{"formula": "orthorhombic RhIrO4", "sg": "#65", "case": "(100) slab, 6.4 Å film", "xc": "r2SCAN", "remark": "doubtful: it includes the strain energy of another functional's geometry", "specific surface energy [J/m²]": 1.84}
{"formula": "TaSnS2Se2", "sg": "Pm", "case": "As substituting for S (next to 2 Sn and 1 Ta), 1 in 8", "xc": "optB88-vdW", "average DOS within approximately ±0.4 eV of the Fermi level [states/eV per atom]": 0.296}
{"formula": "tetragonal Ni2MnFe", "sg": "#123", "case": "(110) slab, 5.6 Å film", "xc": "PBE", "work function φ [eV]": 4.42}
{"formula": "monoclinic Ge2BiSbTe4Se", "sg": "#8", "xc": "PBEsol", "mean atomic volume [Å3/atom]": 29.9}
{"formula": "monoclinic SiCO4", "sg": "#9", "case": "(010) slab, 11.7 Å film", "xc": "PBE0@PBE", "theoretical smallest direct gap [eV]": 6.025}
{"formula": "monoclinic HfPtSe3Te", "sg": "#6", "xc": "PET-MAD-S 1.6 (machine-learned potential)", "remark": "doubtful: it includes the strain energy of another functional's geometry", "ΔHf [eV atom⁻¹]": -0.81}
{"formula": "Ti3In", "case": "(0001) surface slab, about 7 Å thick", "xc": "PBEsol", "work function φ [eV]": 4.27}
{"formula": "wurtzite SiGe", "sg": "P63mc", "case": "(10-10) surface, 16.9 Å film, hydrogen-capped", "xc": "HSE06@PBE", "remark": "doubtful: the k-mesh, or the interpolation on it, may be too coarse", "theoretical smallest direct gap [eV]": 1.255}
{"formula": "monoclinic ordered Hf0.5Zr0.5Cl4", "sg": "#3", "xc": "r2SCAN+rVV10", "remark": "doubtful", "mh* (harmonic average over directions) [m_e]": 2.012}
{"formula": "trigonal ordered Ge0.625Si0.375", "sg": "#156", "case": "neutral Li interstitial, 32-atom cell", "xc": "revPBE", "theoretical largest gap near EF [eV]": 0.258, "theoretical gap between the highest occupied and lowest unoccupied levels [eV]": 0.000}
{"formula": "monoclinic Mg4HfTiO8", "sg": "#12", "case": "neutral H interstitial, 28-atom cell", "xc": "r2SCAN+D3(BJ)-ATM", "remark": "doubtful", "total spin magnetic moment of the cell [μB]": 1, "maximum atom-resolved spin moment [μB]": 0.341}
{"formula": "monoclinic Al6SbP2As3", "sg": "#8", "xc": "PBE", "density [g/cc]": 3.346, "average distance from each atom to its closest neighbor [Å]": 2.444, "a [Å]": 7.023, "lattice parameter b [Å]": 12.17, "cell parameter along the c axis [Å]": 7.019, "cell angle beta (conventional cell) [°]": 109.4}
{"formula": "tetragonal tungsten disilicide", "sg": "#139", "xc": "PBE", "remark": "doubtful: it includes the strain energy of another functional's geometry", "ΔHf [eV atom⁻¹]": -0.34, "experiment": "formation enthalpy = -22.4 kcal/mol (298 K)"}
{"formula": "TaNb3C4", "sg": "R-3m", "case": "(11-20) surface, 7.9 Å film", "xc": "PET-OMat-S (machine-learned potential)", "specific surface energy [J/m²]": 2.81}
{"formula": "rhombohedral InGa2AlO6", "sg": "#146", "case": "neutral H interstitial, 40-atom cell, from the pure elements", "xc": "PET-OMat-S+D3(BJ) (machine-learned potential)", "formation energy [eV]": 0.97}
{"formula": "orthorhombic cobalt monoboride", "sg": "#62", "case": "(001) slab, 7.8 Å film", "xc": "RPBE", "average DOS within approximately ±0.2 eV of the Fermi level [states/eV per atom]": 0.701}
{"formula": "tetragonal Co2Ag", "sg": "#139", "case": "(110) slab, 5.7 Å film", "xc": "PBEsol", "average distance from each atom to its closest neighbor [Å]": 2.409, "distance between the top and bottom atomic planes of the slab [Å]": 4.099, "shortest interatomic distance [Å]": 2.248}
{"formula": "BiSbSeTe2", "sg": "C2/m", "case": "sheet, 2 layers", "xc": "PBE+rVV10L", "CBM depth below vacuum [eV]": 4.52}
{"formula": "trigonal WMo2CrN4", "sg": "#164", "xc": "LDA", "C33 [GPa]": 849.9, "C44 [GPa]": 244.2, "Poisson's ratio from the Hill-averaged bulk and shear moduli": 0.252, "polycrystalline longitudinal elastic wave velocity vl [km s⁻¹]": 8.210, "polycrystalline shear wave velocity [km s⁻¹]": 4.727, "θD from the mean sound velocity [K]": 743.4}
{"formula": "RbGdS2", "sg": "R-3m", "case": "(11-20) surface, 4.1 Å film", "xc": "PBEsol", "maximum atom-resolved spin moment [μB]": 6.798}
{"formula": "monoclinic B4PN3", "sg": "#8", "xc": "LDA", "mh* (harmonic average over directions) [m_e]": 0.341, "isotropic shear modulus μ (Hill approximation) [GPa]": 266.7, "polycrystalline Young's modulus (Hill) [GPa]": 615.9, "ω_max(Γ) of the simulation cell [cm-1]": 1097, "formation energy referenced to the P63mc phases of BN and BP [meV/atom]": 481.7, "Poisson's ratio from the Hill-averaged bulk and shear moduli": 0.155}
{"formula": "phenacite-type germanium nitride", "case": "O incorporated on the N sublattice (site 1 of 2), 1 in 16", "xc": "PBEsol", "theoretical largest gap near EF [eV]": 1.540, "theoretical gap between the highest occupied and lowest unoccupied levels [eV]": 0.000}
{"formula": "galena (lead sulfide)", "sg": "#225", "xc": "rev-vdW-DF2", "mean atomic volume [Å3/atom]": 27.7, "experiment": "volume = 25.98 Å³/atom (200 K, diffraction)"}
{"formula": "hexagonal TaSiC2", "sg": "#186", "case": "(10-10) slab, 5.6 Å film", "xc": "PBE", "work function φ [eV]": 4.19}
{"formula": "orthorhombic Sn3Se2Te", "sg": "#71", "case": "(100) slab, 6.5 Å film", "xc": "PBE", "work function φ [eV]": 4.31}
{"formula": "orthorhombic lithium indium diselenide", "xc": "SCAN", "theoretical energy band gap [eV]": 2.10, "experiment": "band gap = 2.83 eV (300 K, UV-vis-NIR transmission)"}
{"formula": "rhombohedral RbLaS2", "sg": "#166", "xc": "PBEsol", "a [Å]": 4.266, "cell parameter along the c axis [Å]": 22.62, "density [g/cc]": 4.032, "average distance from each atom to its closest neighbor [Å]": 3.001, "shortest interatomic distance [Å]": 2.886, "experiment": "a = 4.296 Å (X-ray diffraction)"}
{"formula": "anti-CdCl2-type cesium oxide", "sg": "#166", "case": "(11-20) slab, 4.1 Å film", "xc": "PBEsol", "ionization energy [eV]": 2.15}
{"formula": "Al2BAs3", "sg": "P3m1", "case": "Si substituting for B (site 2 of 2), 1 in 6", "xc": "PBEsol", "theoretical gap between the highest occupied and lowest unoccupied levels [eV]": 0.000}
{"formula": "cesium hexafluorobismuthate", "case": "(11-20) surface slab, about 8 Å thick, with Br for the outermost F", "xc": "WC", "ionization energy [eV]": 7.38}
{"formula": "tetragonal hafnium oxide", "xc": "PBE", "a [Å]": 3.602, "cell parameter along the c axis [Å]": 5.240}
{"formula": "GeAsSe", "case": "neutral vacant As site in a sheet, 24-atom cell, from the pure elements", "xc": "PBEsol", "formation energy [eV]": 1.55}